Compound  Space group  System  Method  Remark  Result  measured
C7H10O5  P21  -  HSE06+D3(BJ)  -  calculated energy gap 6.3 eV  -
NaAgC2  P42/mmc  -  r2SCAN  -  effective mass of electrons 0.31 m_e  -
TaCo6Ti5  Cmmm  at p = 20 GPa  PBEsol  -  near-Fermi-level density of states (DOS, window half-width ≈ 0.4 eV) 1.095 states/eV per atom; largest single-site spin moment (m_max) 0.000 μ_B  -
ScIn3Se4Te2  Cm  -  PET-OMat-S+D3(BJ) (machine-learned potential)  -  E_f -0.7 eV per atom  -
H4Hg2N2BrCl  Pmm2  -  r2SCAN+D3(BJ)  -  a-axis length 4.440 Å; b 6.804 Å; lattice constant c 5.220 Å; ρ 5.777 g/cc; mean nearest-neighbour distance 1.509 Å  -
Mo2S2SeTe  P3m1  -3% biaxial strain in the (0001) plane, other dimensions held  r2SCAN+rVV10  -  direction-averaged hole mass mh (harmonic mean) 1.337 m_e; strain-induced change in total energy 29.93 meV/atom; half-trace of the in-plane stress tensor (compression negative) -8.166 GPa  -
Na4CdAs2  R-3m  -  evGW@r2SCAN  -  calculated minimum direct band gap 1.873 eV  -
Ti4MnMoNi2  P4/mmm  -  OFR2  -  V/N 14 Å^3/atom  -
CO2  Pbcn  at 1 GPa  r2SCAN  -  effective mass of electrons 0.71 m_e  -
Cs2MgGe  Cmcm  -  r2SCAN  -  polycrystalline transverse sound velocity 1.207 km/s; Debye temperature (elastic) 115.2 K  -
ZrTaW2C4  C2/m  at p = 1.5 GPa  LDA  -  near-Fermi-level density of states (DOS, window half-width ≈ 0.2 eV) 0.243 states/eV per atom  -
ZnPo  F-43m  -  PET-MAD-S 1.6 (machine-learned potential)  -  polycrystalline longitudinal sound velocity 3.020 km/s; polycrystalline transverse sound velocity 1.585 km/s; Debye temperature (elastic) 166.8 K  -
LaNiO6I  P312  -  r2SCAN  -  E_f -1.6 eV per atom  -
Ge2SeTe  -  nanosheet  r2SCAN  -  direction-averaged hole mass mh (harmonic mean) 0.105 m_e  -
C2N2Se3  Pnma  at p = 1 GPa  r2SCAN+D3(BJ)  doubtful  direction-averaged hole mass mh (harmonic mean) 1.253 m_e  -
MgCa2ZnO4  Pmm2  -  rev-vdW-DF2  -  V/N 14 Å^3/atom  -
Ba5N2SeS  Cm  cell parameters taken from Sr5N2SeS  RS-DDH  -  calculated minimum direct band gap 1.652 eV  -
Ca3Cu2O5  Immm  under biaxial strain of +0.5% in the (010) plane  PET-MAD-S 1.6 (machine-learned potential)  -  strain-induced change in total energy 0.451 meV/atom; half-trace of the in-plane stress tensor (compression negative) 1.149 GPa  -
Sn3Ge12Si  R3m  under biaxial strain of -1.6% in the (0001) plane  PBEsol  doubtful  strain-induced change in total energy 5.646 meV/atom  -
Y3PdMg2  P4/mmm  -  r2SCAN  -  E_f -0.4 eV per atom  -
MoPd5  P-62m  -  SevenNet-l3i5 (machine-learned potential)  -  bulk modulus K 174 GPa  -
BaMg2Si2O7  C2/c  +1% [100] uniaxial strain  r2SCAN  -  εs 9  -
MnO3Cl  Cmc21  -  r2SCAN+D3(BJ)  -  V/N 17 Å^3/atom  -
LaTiAl2O6  P-3m1  on the lattice of LaLuAl2O6  PBEsol+DMFT  -  max. long-lived d moment (PM state) 0.992 μ_B; maximum instantaneous local moment of a d shell 1.294 μ_B  -
CrAu2  Pnma  -  PBEsol  -  near-Fermi-level density of states (DOS, window half-width ≈ 0.4 eV) 0.670 states/eV per atom; largest single-site spin moment (m_max) 3.428 μ_B  -
germanium disulphide  I-42d  under biaxial strain of +1% in the (100) plane  r2SCAN  doubtful  direction-averaged hole mass mh (harmonic mean) 0.678 m_e  -
cubic Laves phase ZrCo2  -  -  r2SCAN+SOC  -  near-Fermi-level density of states (DOS, window half-width ≈ 0.2 eV) 1.220 states/eV per atom  -
BiAlB2O6  C2  -  PBE0@PBE  -  calculated minimum direct band gap 6.694 eV  -
HgZnO2  R-3m  under biaxial strain of -0.8% in the (10-10) plane  PBEsol  doubtful: a label or description may not fit the structure that was computed  calculated energy gap 0.7 eV  -
L10 iron platinum  -  -  r2SCAN-L  -  V/N 14 Å^3/atom  volume = 13.80 Å³/atom (diffraction)
Cr6AlSi  P4/mmm  -  PBEsol  doubtful  total magnetic moment per atom 0.5 μ_B/atom  -
CdSnCl6  R-3  -  PBEsol  -  effective mass of electrons 0.45 m_e  -